Simulation summary

When SnNiCu (P4/nmm) is calculated with r²SCAN, the energy of formation is -0.04 eV/atom.
We ran HSE06+BSE on ordered Mg0.25Zn0.75S (Amm2) and found that its refractive index at 589 nm with excitons is 2.409.
We ran GGA-PBEsol on CdGa2O4 (P-42m) and found that its energy of formation is -1.59 eV/atom. When CdGa2O4 (Fd-3m) is measured, the formation enthalpy is -1356 kJ/mol (298 K, Kubaschewski's thermochemical tables).
When TaZr3C2N2 (R-3m) (under biaxial strain of +3% in the (0001) plane) is calculated with rev-vdW-DF2, the theoretical band gap is 0.00 eV.